Calculated properties

1. MoReSe₄ (space group P6̄m2, no. 187): vdW-DF-cx (remark: doubtful: it includes the strain energy of another functional's geometry) enthalpy of formation -0.33 eV atom⁻¹
2. ScVPSb (space group P6₃mc, no. 186), at 15 GPa: PBE relative change in volume ΔV/V0 -10.82 %
3. Au₂PbP₂ (space group Cmcm, no. 63), -0.75% biaxial strain parallel to (010): r2SCAN D(E) averaged from about 0.2 eV below to about 0.2 eV above EF 0.321 states/eV per atom
4. Ni₇Al₂Si₂ (space group P6̄m2, no. 187): LDA (remark: doubtful: it includes the strain energy of another functional's geometry) enthalpy of formation -0.55 eV atom⁻¹
5. In₂AlGaO₆ (space group R3, no. 146), +2% (0001) biaxial strain, out-of-plane dimension fixed: PBEsol calculated electronic band gap 1.81 eV
6. ReSSe (space group P-3m1), +2% biaxial strain in the (0001) plane: r2SCAN+D3(BJ) strain perpendicular to the (0001) plane -1.857 %
7. NaLiTa₂Se₆ (space group R32, no. 155): PBEsol enthalpy of formation -0.70 eV atom⁻¹
8. ZrSiC₂ (space group P6₃mc, no. 186), +3% biaxial strain parallel to (0001): PBEsol cell volume per atom 13.7 Å3/atom
9. MgZnO2 (space group Pmmn): MACE-MPA-0 (machine-learned potential) cell volume per atom 9.9 Å3/atom
10. Ti₄Ni₇Ge₆ (space group Im3̄m, no. 229): PET-OMat-S (machine-learned potential) cell volume per atom 13.5 Å3/atom
11. Fe3Co2Pt (space group Cmmm): PET-OMat-S (machine-learned potential) (remark: without LO-TO splitting) ω_max(Γ) 254 cm-1
12. ScGa₂AlO₆ (space group R3, no. 146): MACE-MPA-0 (machine-learned potential) polycrystalline shear modulus in the Voigt-Reuss-Hill approximation 84.65 GPa, modulus of elasticity (Hill average) 220.3 GPa, single-crystal elastic constant C11 347.2 GPa, single-crystal elastic constant C12 159.6 GPa, single-crystal elastic constant C13 103.6 GPa, single-crystal elastic constant C33 266.4 GPa
13. Ti₄V₄CN₇ (space group Amm2, no. 38): PBE D(E) averaged from about 0.4 eV below to about 0.4 eV above EF 0.582 states/eV per atom, electron spin polarization in an energy window around EF 15.70 %
14. Pb₃Hf₂SnO₉ (space group P4mm, no. 99): r2SCAN+rVV10 harmonic mean of the directional hole effective masses 0.746 mₑ
15. alpha-quartz SiO₂ (space group P3₂21, no. 154), ε_[0001] = +1%, uniaxial: MACE-MPA-0 (machine-learned potential) cell volume per atom 13.5 Å3/atom; vs measured: unstrained SiO2 (P3221): volume = 12.54 Å³/atom (diffraction)
16. TiSSe, sheet: rSCAN (remark: doubtful) vacuum work function 5.55 eV
17. InGaAl₂N₄ (space group Pmm2, no. 25): PBEsol cell volume per atom 11.8 Å3/atom
18. LaScBi₂O₆ (space group R3, no. 146): PBE (remark: doubtful) harmonic mean of the directional hole effective masses 2.321 mₑ
19. YInN₂ (space group R3̄m, no. 166): GW (G₀W₀@PBE) calculated minimum direct band gap 2.296 eV
20. ordered CdSe₀.₅Te₀.₅ (space group P3m1, no. 156): PBE crystallographic density Dx 5.429 g/cc, average distance from each atom to its closest neighbor 2.734 Å, lattice constant a 4.532 Å, cell length c 7.419 Å, Cd-site bond length averaged over the 4 nearest neighbours 2.780 Å
21. InGaAl₂O₆ (space group R3, no. 146): PBE electron effective mass 0.30 mₑ
22. anatase-type SnO₂, ε_[110] = -1%, uniaxial: PBEsol lowest zone-center optical phonon frequency (negative if imaginary) 144.7 cm-1, mean electronic dielectric constant ε∞ 4.175, isotropically averaged refractive index n(λ → ∞) 2.043; vs measured: unstrained SnO2 (P42/mnm): refractive index = 1.997 (at 589 nm); unstrained SnO2 (rutile, P42/mnm): electronic permittivity = 4
23. paraelectric SbSI (space group Pnma, no. 62), under uniaxial strain of +2.4% in the [010] direction, other dimensions fixed: LDA calculated minimum direct band gap 1.531 eV; vs measured: unstrained SbSI (paraelectric, Pnma): smallest direct gap = 1.88 eV (along c, 298 K, E parallel to c, absorption edge)
24. Ge₂BiSb₃Te₈ (space group Pm, no. 6): rev-vdW-DF2 lattice constant a 7.451 Å, unit cell dimension b 4.304 Å, cell length c 13.97 Å, crystallographic density Dx 6.553 g/cc, average distance from each atom to its closest neighbor 2.995 Å, ∠(a, c) of the conventional cell 100.2 degrees